Calculated properties

We ran PBEsol on Ag4Te3 (#166) and found that its average volume per atom is 23.5 Å³ per atom.

We ran MACE-MPA-0 (machine-learned potential) on AlIn3PAs2Sb (Pm) and found that its ΔHf is -0.25 eV/atom.

When a neutral tellurium-on-germanium antisite (TeGe) in α-GaGeTe (24 atoms per supercell, pure elements as reference) is calculated with PBE+D3 (remark: doubtful: it includes the strain energy of another functional's geometry), the ΔEf is 1.39 eV.

When a neutral zinc-on-phosphorus antisite (ZnP) in K4ZnP2 (#166) (28 atoms per supercell, pure elements as reference) is calculated with r2SCAN, the ΔEf is 3.20 eV.

We ran PBEsol on the neutral fluorine vacancy (VF) (next to 1 Ca, 6 F and 3 Pb) in CaPbF4 (#166) (-1% biaxial strain in the (0001) plane (cubic {111}), 24-atom supercell) (remark: doubtful) and found that its cell spin magnetic moment is 0.124 μB and its largest local spin magnetic moment μ_spin is 0.013 μB.

When an Au3CuSn4(100) slab (#12) (10.8 Å thick film) is calculated with PBEsol, the mean nearest-neighbor separation is 2.640 angstrom, the film thickness t from the outermost nuclear positions is 10.17 angstrom and the minimum atomic pair distance r_min is 2.560 angstrom.

When a 2D sheet of Zr2Sn2SSe7 (#8) (2 layers thick) is calculated with PBE+D3(BJ), the E_vac − EF is 5.87 eV.

When a ZnO(10-10) slab (5.6 Å thick film) is calculated with PBEsol, the calculated lowest direct band-gap energy E_dir is 1.279 eV. In experiments on bulk ZnO (hexagonal, P63mc), the band gap is 3.35 eV.

When the (010) surface of SiGe2N4 (P21/m) (7.6 Å film) is calculated with r2SCAN, the ionization potential (IP) is 6.09 eV.

We ran PBEsol on an ordered SnS0.5Se0.5(11-20) slab (#166) (6.2 Å thick film) and found that its E_vac − EF is 4.17 eV.

We ran MACE-MPA-0 (machine-learned potential) on As substituting for P (site 2 of 6) in InGaP2 (Cm) (1 in 18) and found that its energy of substitution is 0.13 eV.

We ran PBE on monoclinic BiSbO4 (#15) and found that its lattice parameter a is 12.16 angstrom, its cell parameter along the b axis is 4.971 angstrom and its unit-cell edge length c is 5.645 angstrom. Experimentally, BiSbO4 (C2/c) has b = 4.878 Å (single crystal, single-crystal XRD, on the paper's own axes).